Simulation summary

We ran DFT (PBE) on ZnAgPt2 (space group P4/mmm) and found that its near-Fermi-level density of states (DOS, window half-width ≈ 0.2 eV) is 0.341 states/eV per atom, its average electron speed at the Fermi level is 9.123 10⁵ m/s, its G_VRH is 50.00 GPa, its Young's modulus (Voigt–Reuss–Hill average) is 136.1 GPa, its elastic stiffness coefficient c11 is 263.5 GPa and its elastic stiffness coefficient c12 is 93.22 GPa.
We ran PBE+D3(BJ) on AlInTe3 (space group P63/mmc) (pressurized to 6 GPa) (remark: doubtful) and found that its near-Fermi-level density of states (DOS, window half-width ≈ 0.2 eV) is 0.138 states/eV per atom.
We ran DFT (PBEsol) on Si2CGe (space group Cm) (ε_biax = +1% in the (010) plane) (remark: doubtful: the k-mesh, or the interpolation on it, may be too coarse) and found that its near-Fermi-level density of states (DOS, window half-width ≈ 0.2 eV) is 0.148 states/eV per atom.
When GaScCdC2 (space group P-4m2) is calculated with r2SCAN meta-GGA (remark: doubtful), the near-Fermi-level density of states (DOS, window half-width ≈ 0.2 eV) is 0.025 states/eV per atom.
We ran DFT (PBE) on Ag2Hg (space group P6/mmm) (on the lattice of Ag2Bi) and found that its near-Fermi-level density of states (DOS, window half-width ≈ 0.2 eV) is 0.391 states/eV per atom.
We ran DFT (PBE) on Zr2HfLi (space group Pmm2) (pressurized to 6 GPa) and found that its near-Fermi-level density of states (DOS, window half-width ≈ 0.2 eV) is 1.118 states/eV per atom.
When CoCuNi (space group P3m1) is calculated with DFT (PBEsol), the near-Fermi-level density of states (DOS, window half-width ≈ 0.2 eV) is 1.057 states/eV per atom, the average electron speed at the Fermi level is 3.023 10⁵ m/s, the degree of spin polarisation around E_F is -67.12 % and the max. atomic spin moment m_s is 1.583 Bohr magnetons.
When ordered Hf0.5Ti0.5Mo (space group P2/m) (pressurized to 4.5 GPa) is calculated with DFT (PBE), the near-Fermi-level density of states (DOS, window half-width ≈ 0.2 eV) is 1.084 states/eV per atom.
When rock-salt hafnium monocarbide is calculated with DFT (PBEsol), the near-Fermi-level density of states (DOS, window half-width ≈ 0.2 eV) is 0.142 states/eV per atom, the G_VRH is 194.5 GPa, the Young's modulus (Voigt–Reuss–Hill average) is 465.0 GPa, the elastic stiffness coefficient c11 is 553.6 GPa, the elastic stiffness coefficient c12 is 104.9 GPa and the elastic stiffness coefficient c44 is 176.8 GPa. As measured, it has a shear modulus of 179 GPa (ceramic, 298 K, self-bonded sintered compact), a Young's modulus of 480 GPa (ceramic), a C11 of 500 GPa (B1 NaCl, 298 K), a C12 of 114 GPa (B1 NaCl, 298 K) and a C44 of 180 GPa.
We ran r2SCAN+D3(BJ) on CuHgMg (space group Imma) and found that its near-Fermi-level density of states (DOS, window half-width ≈ 0.2 eV) is 0.295 states/eV per atom.
When FeMn (space group P-6m2) is calculated with AM05, the near-Fermi-level density of states (DOS, window half-width ≈ 0.2 eV) is 1.148 states/eV per atom and the average electron speed at the Fermi level is 3.473 10⁵ m/s.
When Pt6MoNb (space group P-6m2) (-1% axial strain in the [0001] direction) is calculated with optB88-vdW, the near-Fermi-level density of states (DOS, window half-width ≈ 0.2 eV) is 0.622 states/eV per atom, the strain energy is 1.652 meV atom⁻¹ and the applied uniaxial stress (σ > 0 for tension) is -3.172 GPa.
We ran PBE+SOC on TaNbV2N4 (space group Pmm2) (+3% biaxial strain in the (001) plane) and found that its near-Fermi-level density of states (DOS, window half-width ≈ 0.2 eV) is 0.103 states/eV per atom.
When a sheet of NbSSe is calculated with r2SCAN meta-GGA, the near-Fermi-level density of states (DOS, window half-width ≈ 0.2 eV) is 0.964 states/eV per atom and the mean 2D Young's modulus is 90.29 N/m.
When WB2 (tungsten diboride) (space group P6/mmm) (lattice parameters set to MgB2 values) is calculated with DFT (PBEsol), the near-Fermi-level density of states (DOS, window half-width ≈ 0.2 eV) is 0.526 states/eV per atom.
We ran DFT (PBE) on InBSb2 (space group P-4m2) (remark: doubtful) and found that its near-Fermi-level density of states (DOS, window half-width ≈ 0.2 eV) is 0.118 states/eV per atom.
When YSc (space group P-6m2) (-0.75% uniaxial strain along [0001]) is calculated with WC, the near-Fermi-level density of states (DOS, window half-width ≈ 0.2 eV) is 1.840 states/eV per atom and the average electron speed at the Fermi level is 2.717 10⁵ m/s.
We ran SCAN on HfTi2CN2 (space group P3m1) and found that its near-Fermi-level density of states (DOS, window half-width ≈ 0.2 eV) is 0.355 states/eV per atom.
We ran SCAN on HfCeN2 (space group P4/mmm) and found that its near-Fermi-level density of states (DOS, window half-width ≈ 0.2 eV) is 0.659 states/eV per atom and its average electron speed at the Fermi level is 4.266 10⁵ m/s.
We ran DFT (PBE) on a 2D sheet of Tl2PbGeTe2 (uniaxially strained by +2.4% along a shortest lattice vector) (remark: doubtful) and found that its near-Fermi-level density of states (DOS, window half-width ≈ 0.2 eV) is 0.059 states/eV per atom.
We ran DFT-LDA on GaBAsSb (space group Pmm2) (remark: doubtful) and found that its near-Fermi-level density of states (DOS, window half-width ≈ 0.2 eV) is 0.063 states/eV per atom.
We ran DFT (PBEsol) on FeAl (iron monoaluminide) (space group Pm-3m) (ε_biax = -1.2% in the (001) plane) and found that its near-Fermi-level density of states (DOS, window half-width ≈ 0.2 eV) is 1.054 states/eV per atom, its average electron speed at the Fermi level is 3.210 10⁵ m/s, its degree of spin polarisation around E_F is -72.91 %, its max. atomic spin moment m_s is 0.727 Bohr magnetons, its strain energy is 2.952 meV atom⁻¹ and its mean in-plane normal stress in the tension-positive convention is -3.341 GPa. As measured, unstrained FeAl (Pm-3m) has an ordered moment of 0 μB (for Fe).
When ordered Zr0.5Hf0.5WSi2 (space group Pmm2) (pressurized to 4 GPa) is calculated with DFT (PBE), the near-Fermi-level density of states (DOS, window half-width ≈ 0.2 eV) is 0.365 states/eV per atom.
We ran DFT (PBE) on MoWO5 (space group Amm2) (ε_biax = -0.5% in the (100) plane) and found that its near-Fermi-level density of states (DOS, window half-width ≈ 0.2 eV) is 0.335 states/eV per atom, its strain energy is 1.366 meV atom⁻¹ and its mean in-plane normal stress in the tension-positive convention is -2.876 GPa.